Computed values

[PBE+D3(BJ)] Cu2GaBSe4 (space group I-4): C13 = 63.82 GPa, C33 = 109.0 GPa, C44 = 40.94 GPa, Poisson's ratio from the Hill-averaged bulk and shear moduli = 0.313, longitudinal wave speed c_L in a polycrystal = 4.704 km s⁻¹, v_t (polycrystal) = 2.453 km s⁻¹
[WC] tetragonal zinc oxide (ZnO) (space group P4_2/mnm, tetragonal), (100) surface, film thickness 11.1 Å: theoretical E_g = 1.0 eV [lab value: bulk ZnO (P63mc): band gap 3.37 eV (300 K)]
[PBE] rhombohedral lithium tantalum niobium oxide (Li4Ta3NbO12) (space group R3, rhombohedral) (remark: doubtful: it includes the strain energy of another functional's geometry): ΔH_mix relative to LiNbO3 (R3c) and LiTaO3 (R3c) = 1.598 meV atom⁻¹
[B3LYP] trigonal titanium tin sulfide (TiSnS4) (space group P-3m1, trigonal), neutral Sn vacancy (V_Sn), 24-atom supercell: theoretical width of the largest electronic gap close to E_F = 1.490 eV, theoretical HOMO-LUMO gap = 1.490 eV
[PBE+D3(BJ)] monoclinic Bi2Sb2SeSTe4 (space group Cm, monoclinic), nanosheet, 3-layer (remark: doubtful): valence band maximum below the vacuum level = 5.6 eV
[PBE+D3(BJ)] orthorhombic SiCO4 (space group C222_1, orthorhombic), N on the O site (N_O) (site 1 of 2), with 6.25% nitrogen: net spin magnetic moment per cell = 1 Bohr magnetons, highest spin magnetic moment among all atomic sites = 0.294 Bohr magnetons
[LDA] NbAsP (space group C2/m), Cl substituting for P, 1 in 12: density of states within about 0.4 eV of the Fermi energy = 0.233 states/eV per atom
[r2SCAN] hcp Sr (space group P6_3/mmc, hexagonal): volume per atom = 57 Å³/atom [lab value: Sr (Fm-3m): volume 56.32 Å³/atom (diffraction)]
[PBEsol] orthorhombic scandium manganese nickel phosphide (ScMnNi2P2) (space group Pmc2_1, orthorhombic): lattice constant a = 3.582 Å, b = 6.851 Å, c = 6.079 Å, volumetric mass density = 6.216 g/cm3, mean nearest-neighbour distance = 2.324 Å, minimum interatomic distance = 2.192 Å
[HSE06@PBE] α-quartz GeO2 (space group P3121): theoretical width of the largest electronic gap close to E_F = 5.296 eV, theoretical HOMO-LUMO gap = 5.296 eV [lab value: band gap 6.6 eV (hexagonal, quartz type)]
[rev-vdW-DF2] hexagonal ordered W0.5Mo0.5Te2 (space group P-6m2, hexagonal), neutral Te antisite on the W site (Te_W), 24-atom supercell: mean radial shift ⟨Δr⟩ of the defect's first neighbours (negative if inward) = 0.286 Å, maximum change in position of a host atom = 0.668 Å
[r2SCAN] wurtzite AlP (space group P6_3mc, hexagonal), neutral P antisite on the Al site (P_Al), P-rich limit, 36-atom supercell: formation energy = 1.9 eV
[PBEsol] monoclinic niobium antimonide (NbSb2) (space group C2/m, monoclinic), (010) surface, film thickness 7.2 Å: vacuum work function = 4.5 eV
[PBE+D3] beta-Sn3N4 (space group P63/m), (0001) surface, 6.9 Å film: valence band maximum below the vacuum level = 5.8 eV [lab value: Sn3N4 (Fd-3m): ionisation energy 5.9 eV (film)]
[HSE06] Al4P3As (space group R3m), (11-20) surface, 7.8 Å film: theoretical E_g = 2.0 eV
[PBE] rhodium silicide (RhSi), slab cut parallel to the (010) plane, approximately 9 Å thick, with Ni on the outermost Rh sites: mean nearest-neighbour distance = 2.349 Å, z_max − z_min of the atomic positions = 7.457 Å, nearest-neighbour separation between a substitutional atom and the host film = 2.235 Å
[rSCAN] trigonal Pt-Al compound Pt2Al3 (space group P-3m1, trigonal), (10-10) surface, film thickness 10.9 Å: density of states within about 0.2 eV of the Fermi energy = 0.253 states/eV per atom
[LDA] KFe2As2 (space group I4/mmm), neutral As vacancy, 25-atom cell: density of states within about 0.4 eV of the Fermi energy = 0.839 states/eV per atom, near-E_F spin polarization = -29.69 %, highest spin magnetic moment among all atomic sites = 1.660 Bohr magnetons
[PBEsol] orthorhombic BiPO4 (space group Cmcm, orthorhombic), (001) surface, film thickness 14.4 Å: mean nearest-neighbour distance = 1.678 Å, z_max − z_min of the slab's atomic positions = 13.16 Å, minimum interatomic distance = 1.537 Å
[GLLB-SC] tetragonal Ti2CO2 (space group I-4m2, tetragonal), nanosheet, 1-layer slab: harmonic average of the effective mass of holes over crystal directions = 2.621 m_0
[CHGNet 0.3.0 (machine-learned potential)] GdVO4 (space group I41/amd), (110) surface, 10.3 Å film: surface energy σ = 0.6 J/m^2
[PBE+D3(BJ)] orthorhombic NbSnS2Se2 (space group Pmm2, orthorhombic): volumetric mass density = 5.471 g/cm3, mean nearest-neighbour distance = 2.540 Å, lattice constant a = 3.519 Å, b = 10.94 Å, c = 6.841 Å, mean separation ⟨d⟩ between tin and its 6 closest neighbors = 2.876 Å
[MACE-MPA-0+D3(BJ) (machine-learned potential)] trigonal ordered Si0.75Ge0.25O2 (space group P3m1, trigonal) (remark: doubtful: the cell and its end members may not have kept one structure): ΔH_mix relative to SiO2 (P63/mmc) and GeO2 (P63/mmc) = 10.00 meV atom⁻¹
[PET-OMAD-S (machine-learned potential)] tetragonal tantalum titanium carbide (TaTiC2) (space group P4/mmm, tetragonal), (110) surface, film thickness 4.4 Å: surface energy σ = 2.0 J/m^2